First-principles data

* CrAl2B2 (space group Imm2): MACE-MPA-0 (machine-learned potential) (remark: doubtful: it relaxed to a cell whose proportions differ from the given one's by over 8%; without LO-TO splitting) maximum zone-center phonon frequency (no LO-TO splitting) 735 1/cm
* indium monosulfide (InS), free-standing 2D crystal: SevenNet-l3i5 (machine-learned potential) (remark: without LO-TO splitting) maximum zone-center phonon frequency (no LO-TO splitting) 260 1/cm
* Ge2Si (space group I-4m2): rev-vdW-DF2 (remark: without LO-TO splitting) maximum zone-center phonon frequency (no LO-TO splitting) 389 1/cm
* B₂NP (space group No. 35), at 1.5 GPa: GFN1-xTB (tight binding) (remark: without LO-TO splitting) maximum zone-center phonon frequency (no LO-TO splitting) 1194 1/cm
* SbTe₄ (space group No. 124), lattice fixed to that of NbTe₄: DFT (PBE) (remark: without LO-TO splitting) maximum zone-center phonon frequency (no LO-TO splitting) 148 1/cm
* B3 zinc oxide: DFT (PBE) (remark: without LO-TO splitting) maximum zone-center phonon frequency (no LO-TO splitting) 359 1/cm [expt.: ZnO (P63mc): highest zone-centre phonon = 551.7 cm⁻¹ (single crystal, 10 K, inelastic neutron scattering)]
* W6CoPt (space group P4/mmm): MACE-MPA-0 (machine-learned potential) (remark: without LO-TO splitting) maximum zone-center phonon frequency (no LO-TO splitting) 126 1/cm
* K₂AuF₅ (space group No. 63): PBE+D3(BJ) (remark: without LO-TO splitting) maximum zone-center phonon frequency (no LO-TO splitting) 563 1/cm